Calculated properties

Within GFN1-xTB (tight binding), Ga5NP4 (No. 160) is found to have an atomic volume of 21 Å3/atom.
Within DFT-PBEsol, BaErB2O6 (No. 148) is found to have an atomic volume of 14 Å3/atom.
Within DFT-PBEsol, Be3Mg3S5Te (No. 156) is found to have an atomic volume of 20 Å3/atom.
Within DFT-PBEsol, Ca2OS (R-3m) is found to have an atomic volume of 18 Å3/atom.
NbW3Al4 (No. 6) was studied in r2SCAN+rVV10, where its atomic volume equals 16 Å3/atom.
Within DFT-r2SCAN, NbW4RuC6 (No. 187) is found to have an atomic volume of 10 Å3/atom.
Within PET-OMat-S (machine-learned potential), LiFeI4 (I-4) is found to have an atomic volume of 43 Å3/atom.
Al3BSb4 (Amm2) was studied in DFT-r2SCAN, where its atomic volume equals 27 Å3/atom.
B2S2O9 (C2) was studied in HSE06+D3(BJ), where its atomic volume equals 11 Å3/atom.
Within TM, orthorhombic AgCNS (No. 58) ((001) biaxial strain, ε = -3%) (remark: doubtful: it relaxed to a cell whose proportions differ from the given one's by over 8%) is found to have an atomic volume of 19 Å3/atom. In the lab, unstrained AgCNS (Pnnm) shows a volume of 20.16 Å³/atom (diffraction).
Sr2TeBrCl (No. 156) was studied in HSE06+D3(BJ), where its atomic volume equals 32 Å3/atom.
SbAlSe3 (No. 160) was studied in optB86b-vdW, where its atomic volume equals 24 Å3/atom.
Within DFT-HSE06, TaPt (No. 63) ((010) biaxial strain, ε = +1.5%) is found to have an atomic volume of 17 Å3/atom.
Within r2SCAN+D3(BJ), rhombohedral selenium (No. 148) (at 8 gigapascals) is found to have an atomic volume of 21 Å3/atom. In the lab, Se (R-3) at ambient pressure shows a volume of 27.51 Å³/atom (diffraction).
Within mBEEF, Mo3Rh2Co (No. 187) (at 4 gigapascals) is found to have an atomic volume of 14 Å3/atom.
Within PET-OMAD-S (machine-learned potential), KBiO2 (No. 15) is found to have an atomic volume of 19 Å3/atom. Experimentally, it has a volume of 18.92 Å³/atom (diffraction).